First-principles data

TaTi3C4 (space group Pm-3m) | DFT-r2SCAN | density of electronic states g(E) within roughly 0.4 eV on either side of the Fermi level: 0.238 states/eV per atom
In4Ga4Se7Te (space group P1), neutral In vacancy (V_{In}) (site 2 of 4), supercell of 32 atoms | r2SCAN+D4 | calculated widest gap in the density of states around EF: 0.630 eV | calculated energy of the lowest unoccupied state relative to the highest occupied state: 0.000 eV
Zn2In3, (100)-oriented film, roughly 11 Å in thickness, outermost In sites occupied by Mg | DFT (LDA) | vacuum work function: 4.04 eV
Heusler TaCo2Al, W incorporated on the Al sublattice (W_{Al}), 1 in every 8 substituted | DFT-r2SCAN | unit-cell parameter a: 5.946 Å | mean dopant–neighbour distance over the 8 closest atoms: 2.581 Å | relative change in volume per atom: 1.281 %
NaLaSe2 (space group R-3m), neutral Se vacancy (V_{Se}), supercell of 52 atoms | DFT-r2SCAN (remark: doubtful: the moment doesn't fit the electron count, so bands are partly filled on this k-mesh) | net spin magnetic moment per cell: 1.071 Bohr magnetons | maximum local spin moment: 0.070 Bohr magnetons
Nb2V2W3 (space group Cm) | DFT-PBEsol | average volume per atom: 15.4 Å³/atom
MgZn2O3 (space group Pm), Cd incorporated on the Zn sublattice (Cd_{Zn}) (site 4 of 4), 1 in every 16 substituted | DFT-HSE06 | calculated widest gap in the density of states around EF: 2.980 eV | calculated energy of the lowest unoccupied state relative to the highest occupied state: 2.980 eV [experiment: MgZn2O3 (alloy, P63mc): band gap = 3.99 eV (film, optical transmission)]
Ga3AlAs2Sb2 (space group Cm), (010) surface plane, film thickness 4.2 Å | DFT-PBEsol | calculated bandgap energy: 1.36 eV
B1 titanium carbide | r2SCAN+SOC | density of electronic states g(E) within roughly 0.4 eV on either side of the Fermi level: 0.136 states/eV per atom
MnCo5Ga6 (space group Immm), (001) surface plane, film thickness 18.0 Å | DFT-PBEsol | vacuum work function: 4.79 eV
Sc2GaAlN4 (space group Pm), B incorporated on the Ga sublattice (B_{Ga}), 1 in every 4 substituted | MACE-MPA-0+D3(BJ) (machine-learned potential) | substitutional energy: 0.59 eV
SrPdAl3 (space group I4mm), (100) surface plane, film thickness 10.8 Å | r2SCAN+rVV10 | vacuum work function: 3.84 eV
Pt6Ni5Si (space group C2/m), Fe incorporated on the Ni sublattice (Fe_{Ni}) (site 3 of 3), 1 in every 15 substituted | DFT-r2SCAN (remark: doubtful: the run may have ended in a false, metastable or unconverged electronic or spin state) | relative change in volume per atom: 0.877 %
MgHgSe2 (space group Pmn21), Sb incorporated on the Se sublattice (Sb_{Se}) (next to 1 Hg and 3 Mg), 1 in every 16 substituted | DFT-PBEsol | substitutional energy: 2.74 eV
Co2NiCuAl4 (space group Amm2), Ga incorporated on the Al sublattice (Ga_{Al}) (site 1 of 2), 1 in every 16 substituted | DFT-PBEsol | substitutional energy: 0.49 eV
LaAg2Zn (space group R-3m), neutral Ag-on-Zn antisite, 32-atom cell | vdW-DF-cx | density of electronic states g(E) within roughly 0.4 eV on either side of the Fermi level: 0.660 states/eV per atom
Hf5ScMn2Ru4 (space group I4/mmm) | MACE-MPA-0 (machine-learned potential) | polycrystalline shear modulus in the Voigt-Reuss-Hill approximation: 91.42 GPa | Young's modulus (Voigt–Reuss–Hill average): 230.5 GPa | maximum zone-centre vibrational frequency of the computational cell: 263.0 cm-1 | alloy formation enthalpy from the P4/mmm parent compounds Sc3MnRu2 and Hf3MnRu2: -15.59 meV per atom | Poisson's ratio from the Hill-averaged bulk and shear moduli: 0.261 | longitudinal sound velocity vl (polycrystalline): 4.829 km s⁻¹
Cu4Zn2Si2TeSe7 (space group P1), two solute atoms near each other | DFT-PBEsol (remark: doubtful: the reference from which the result counts may be unsound) | pair interaction energy E_int (negative values indicate attraction): 0.123 eV
Ti2TaNbC4 (space group R-3m), neutral Ta vacancy, 32-atom cell, from the pure elements | DFT-PBEsol | E_f: 6.90 eV
YScAu2Ga2 (space group P-3m1), (11-20) surface plane, film thickness 4.4 Å | SevenNet-0 (machine-learned potential) | surface energy per unit area: 1.06 J/m^2
Y2Ni3Cu (space group P63/mmc), (10-10) surface plane, film thickness 13.2 Å | DFT-r2SCAN | vacuum work function: 3.05 eV
Pd8Cd7AuBi2 (space group C2) | HISS | density of electronic states g(E) within roughly 0.4 eV on either side of the Fermi level: 0.279 states/eV per atom
Si2GeSn (space group Ama2), (100) surface plane, film thickness: 10.0 Å, termination: H | HLE17 | electron affinity χ: 4.67 eV
SrAlSi2 (space group P-3m1), neutral H interstitial (H_{i}), 32-atom supercell, elemental reference states | r2SCAN+SOC | E_f: 0.07 eV
Y4PtSe2S (space group P2/m), neutral S vacancy (V_{S}), supercell of 32 atoms | DFT-HSE06 | density of electronic states g(E) within roughly 0.4 eV on either side of the Fermi level: 0.511 states/eV per atom
Mg3SeS2 (space group Pm) | DFT-HSE06 | calculated bandgap energy: 4.03 eV
Cd5S3Se2 (space group C2), In incorporated on the Cd sublattice (In_{Cd}) (site 1 of 3), 1 in every 15 substituted | DFT-r2SCAN | substitutional energy: 0.92 eV
Ga2NAs (space group Pm), C incorporated on the N sublattice (C_{N}) (site 3 of 3), 1 in every 6 substituted | DFT-PBEsol | substitutional energy: 1.32 eV
ScInTe3 (space group Cc), Bi incorporated on the Te sublattice (Bi_{Te}) (next to 1 In and 2 Sc), 1 in every 18 substituted | rev-vdW-DF2 | substitutional energy: 1.60 eV
Ni6CoPt (space group P-6m2) | DFT-r2SCAN | formation enthalpy: 0.01 eV/atom
MgY3Ag4 (space group P4/mmm) | DFT-r2SCAN | unit-cell parameter a: 5.023 Å | unit-cell edge length c: 7.155 Å
Ga5N2PAs2 (space group Cm) | DFT-r2SCAN | unit-cell parameter a: 6.345 Å | b-axis lattice constant: 3.663 Å | unit-cell edge length c: 15.16 Å